Computed values

[DFT-PBE] Mg2Ni4Ag6B (Fd-3m): a-axis lattice constant = 11.65 Å
[DFT-r2SCAN] BiSbSeTe2, isolated sheet, in-plane uniaxial ε = +3.2%, ⊥ shortest lattice translation (remark: doubtful): IP = 5.50 eV
[DFT-PBE] iron(III) chloride (FeCl3), isolated sheet: CBM depth below vacuum = 6.56 eV
[PW91] ordered W0.75Mo0.25S1.75Te0.25, isolated sheet, +2.4% in-plane biaxial strain (remark: doubtful): CBM depth below vacuum = 4.14 eV
[DFT-PBE] Cr3Se4 (C2/m): V/N = 20.3 Å³ per atom
[MACE-MPA-0 (machine-learned potential)] Hf3ZrC3As (Pmmm): arithmetic mean of the Voigt and Reuss shear moduli = 124.2 GPa, VRH-averaged elastic modulus E = 306.9 GPa, VRH Poisson's ratio = 0.235, polycrystalline longitudinal sound velocity = 5.819 km s⁻¹, polycrystalline transverse sound velocity = 3.424 km s⁻¹, ΘD (elastic) = 463.8 K
[PBE+U] Mg6MnZnO8 (P4/mmm): V/N = 9.9 Å³ per atom
[PBE+D3(BJ)] ordered AlSe0.5S0.5 (P-6m2): density ρ = 2.985 g/cc, ⟨dNN⟩ = 2.384 Å
[SCAN] BeGeP2 (I-42d), under uniaxial strain of +1.5% in the [001] direction: V/N = 17.6 Å³ per atom
[PET-MAD-S 1.6 (machine-learned potential)] HfSi3C2Ge2 (P3m1): V/N = 14.8 Å³ per atom
[DFT-r2SCAN] La2YLuO6 (Pm) (remark: doubtful: it includes the strain energy of another functional's geometry): formation energy = -3.82 eV atom⁻¹
[DFT-r2SCAN] Co (Fm-3m): total magnetic moment per atom = 1.85 Bohr magnetons per atom [measured: saturation moment per atom 1.7 μB (fcc, bulk phase value)]
[DFT-PBE] Cu3CoNi2P3 (Amm2), (010)-plane biaxial strain: -1%: V/N = 11.8 Å³ per atom
[DFT (LDA)] MgZn2O3 (Cmc2_1): calculated energy gap = 1.64 eV [measured: MgZn2O3 (alloy, P63mc): band gap 3.99 eV (film, optical transmission)]
[DFT (LDA)] ordered GeS0.5Se0.25Te0.25 (Pm), (001)-plane biaxial strain: -1% (remark: doubtful): electron band mass = 0.33 m0
[DFT-PBEsol] TaV3O8 (Cmmm), +1.6% biaxial (100) strain at constant perpendicular cell length: total magnetic moment per atom = 0.33 Bohr magnetons per atom
[SevenNet-0 (machine-learned potential)] Pb2BiNbO6 (Pmm2): formation energy = -1.65 eV atom⁻¹
[DFT-PBE] cementite (triiron carbide), under uniaxial strain of +1% in the [001] direction: a-axis lattice constant = 5.041 Å, b lattice parameter = 6.719 Å, unit cell dimension c = 4.547 Å, density ρ = 7.744 g/cc, ⟨dNN⟩ = 1.991 Å, shortest C nearest-neighbour distance = 1.974 Å [measured: Fe3C (Pnma): a = 5.084, b = 6.742, c = 4.514 Å (120 K, diffraction, on the paper's own axes); unstrained Fe3C (cementite, Pnma): density 7.64 g/cm³]
[SCAN] Ge4NH4Cl, isolated sheet (remark: doubtful): IP = 4.82 eV
[DFT-PBEsol] VNiCu (Imm2), under uniaxial strain of -1.5% in the [001] direction: maximum distance from Ni to its first-shell neighbors = 2.539 Å, average strain perpendicular to the loading direction = 0.414 %
[DFT-PBE] orthorhombic magnesium silicon nitride, -3% biaxial (100) strain at constant perpendicular cell length: electron band mass = 0.38 m0
[rev-vdW-DF2] β-H2NiO2, 0.5 GPa: total magnetic moment per atom = 0.40 Bohr magnetons per atom
[DFT-PBE] scandium mononitride (ScN) (P6_3/mmc), (0001)-plane biaxial strain: +1.5%: calculated energy gap = 0.45 eV [measured: unstrained ScN (Fm-3m): band gap 0.9 eV]
[DFT-PBE] Bi2RuFeO6 (R3), +3% uniaxial strain along [0001], other dimensions held: total magnetic moment per atom = 0.40 Bohr magnetons per atom